Computed values

Ga5Al3P8 (Cm), N substituting for P (site 4 of 8), 1 in 16 by HSE06 → theoretical widest gap near the Fermi level 1.380 eV, theoretical gap between filled and empty levels 1.380 eV
KNbO3 (P4mm), Ru substituting for Nb, 1 in 8 by optB88-vdW (remark: doubtful) → theoretical widest gap near the Fermi level 0.777 eV
Hf2TiS5Se, neutral Se-on-S antisite (site 2 of 5) in a sheet, 27-atom cell by HSEsol → theoretical widest gap near the Fermi level 1.313 eV, theoretical gap between filled and empty levels 1.313 eV
CaClFeO2 (C2/m), calcium-site scandium (ScCa), 1 out of 6 by HSE06 (remark: not the ground state) → theoretical widest gap near the Fermi level 1.616 eV, net spin moment of the cell 29 μB, largest spin moment on one atom 4.176 μB
S7Se4Sn2TeW4 (P1), middle dopant–dopant configuration by HSE06 (remark: doubtful: the cells may differ in a second way, such as a distortion that only some of them made, so their differences needn't come from the stated change) → theoretical widest gap near the Fermi level 0.725 eV, theoretical gap between filled and empty levels 0.725 eV
Li2O (dilithium oxide) (P4_2/mnm), oxygen-site phosphorus (PO), 1 out of 8 by r2SCAN → theoretical widest gap near the Fermi level 1.308 eV, theoretical gap between filled and empty levels 0.259 eV [experiment: undoped Li2O (Fm-3m): band gap 8.0 eV]
Cd3O8Sn2Zn (Pm), neutral antisite zinc on the tin sublattice (ZnSn) (site 2 of 2), periodic cell with 28 atoms by optB88-vdW → theoretical widest gap near the Fermi level 0.751 eV, theoretical gap between filled and empty levels 0.000 eV
K2AuCoO4 (Pm), Mn substituting for Co, 1 in 4 by PBEsol (remark: doubtful) → theoretical widest gap near the Fermi level 0.369 eV
B2S4Sr (R-3), sulfur-site arsenic (AsS) (2-fold site), 1 out of 24 by HSE12s → theoretical widest gap near the Fermi level 1.679 eV, theoretical gap between filled and empty levels 1.359 eV, net spin moment of the cell 1 μB, largest spin moment on one atom 0.228 μB
Bi2ClHoO4 (P4/mmm), holmium-site scandium (ScHo), 1 out of 4 by HSE06 (remark: doubtful) → theoretical widest gap near the Fermi level 2.482 eV
GeLi2S4Zn (Pc), germanium-site silicon (SiGe), 1 out of 8 by DD-r2SCANH → theoretical widest gap near the Fermi level 4.662 eV, theoretical gap between filled and empty levels 4.662 eV [experiment: undoped GeLi2S4Zn (β, monoclinic, Pc): band gap 3.49 eV]
KPO2H2 (C2/c), As substituting for P, 1 in 4 by PBEsol → theoretical widest gap near the Fermi level 4.840 eV, theoretical gap between filled and empty levels 4.840 eV
CaAl2SiO6 (Cc) by HSE06 → theoretical widest gap near the Fermi level 6.643 eV, theoretical gap between filled and empty levels 6.643 eV
ScGa3Al2N6 (P-4m2), neutral Ga-on-Sc antisite, 48-atom cell by DD-r2SCANH → theoretical widest gap near the Fermi level 4.366 eV, theoretical gap between filled and empty levels 4.366 eV
KSrBr3 (Cmcm), Cl substituting for Br (next to 2 K and 2 Sr), 1 in 18 by DD-PBE0 → theoretical widest gap near the Fermi level 7.206 eV, theoretical gap between filled and empty levels 7.206 eV
C (carbon) (Fd-3m), chlorine on a lattice site (ClC), 1 out of 54 by HSE06 → theoretical widest gap near the Fermi level 2.263 eV, theoretical gap between filled and empty levels 0.000 eV [experiment: undoped C (diamond, Fd-3m): band gap 5.5 eV (298 K)]
Ge3Si2 (I-4m2), neutral Si vacancy (site 2 of 2), 30-atom cell by r2SCAN → theoretical widest gap near the Fermi level 0.248 eV, theoretical gap between filled and empty levels 0.000 eV [experiment: Si0.4Ge0.6 (alloy, amorphous): optical gap 1.41 eV (film, hydrogenated alloy)]
Al3GaSb4 (Amm2), antimony-site arsenic (AsSb) (next to 4 Al), 1 out of 16 by HSE06 → theoretical widest gap near the Fermi level 1.262 eV, theoretical gap between filled and empty levels 1.262 eV
NaSSeY (R3m), selenium-site phosphorus (PSe), 1 out of 7 by r2SCAN → theoretical widest gap near the Fermi level 1.895 eV, theoretical gap between filled and empty levels 0.000 eV
Ba2LaO6Ta (R-3), barium-site cerium (CeBa), x_Ce = 25% by r2SCAN → theoretical widest gap near the Fermi level 3.704 eV, theoretical gap between filled and empty levels 0.142 eV
cinnabar-type HgSe (P3221), Cl substituting for Se, 1 in 12 by HSE06+D3(BJ) → theoretical widest gap near the Fermi level 0.936 eV, theoretical gap between filled and empty levels 0.000 eV [experiment: undoped HgSe (F-43m): band gap 0.0 eV (zero-gap material)]
ilmenite-type lithium metaniobate (R-3), niobium-site zinc (ZnNb), x_Zn = 12.5% by HSE06 (remark: doubtful) → theoretical widest gap near the Fermi level 2.596 eV [experiment: undoped LiNbO3 (R3c): optical gap 3.7 eV (298 K)]
Mg2CdO3 (Cc) by LDA → theoretical widest gap near the Fermi level 1.706 eV, theoretical gap between filled and empty levels 1.706 eV
HfS2, Te substituting for S in a sheet, 1 in 24 by WC → theoretical widest gap near the Fermi level 1.063 eV, theoretical gap between filled and empty levels 1.063 eV
CdMg2S6Zn3 (Cm), sulfur-site bromine (BrS) (next to 2 Cd and 2 Zn), 1 out of 12 by r2SCAN+D3(BJ) (remark: doubtful: the moment doesn't fit the electron count, so bands are partly filled on this k-mesh) → theoretical widest gap near the Fermi level 2.143 eV, theoretical gap between filled and empty levels 0.000 eV
stannite Ag2CdS4Sn, tin-site bismuth (BiSn), 1 out of 4 by HSE06 → theoretical widest gap near the Fermi level 0.823 eV, theoretical gap between filled and empty levels 0.000 eV
Cd2Zn3S5 (Cm), Sb substituting for S (next to 4 Zn), 1 in 15 by r2SCAN0 (remark: doubtful: the run may have ended in a false, metastable or unconverged electronic or spin state) → theoretical widest gap near the Fermi level 1.846 eV, net spin moment of the cell 0.000 μB, largest spin moment on one atom 0.000 μB
MgO6Si2Sn (C2/c), neutral antisite magnesium on the tin sublattice (MgSn), periodic cell with 60 atoms by HSE06 → theoretical widest gap near the Fermi level 4.373 eV, theoretical gap between filled and empty levels 4.373 eV
Bi3GaO6 (P21/c), N substituting for O (site 2 of 3), 1 in 24 by DSH (remark: doubtful) → theoretical widest gap near the Fermi level 2.066 eV
GeSi5Sn4 (C2) by GW (G₀W₀@r2SCAN) → theoretical widest gap near the Fermi level 0.473 eV, theoretical gap between filled and empty levels 0.473 eV
Cl4K2RbTl (P2/m), chlorine-site bromine (BrCl) (next to 3 K, 1 Rb and 2 Tl), 1 out of 16 by HSE06 → theoretical widest gap near the Fermi level 5.074 eV, theoretical gap between filled and empty levels 5.074 eV
chalcopyrite cadmium silicon diarsenide, arsenic-site germanium (GeAs), 1 out of 16 by DD-RSH-CAM → theoretical widest gap near the Fermi level 0.727 eV, theoretical gap between filled and empty levels 0.394 eV, net spin moment of the cell 1 μB, largest spin moment on one atom 0.212 μB [experiment: undoped CdSiAs2 (chalcopyrite, I-42d): band gap 1.55 eV (at Γ)]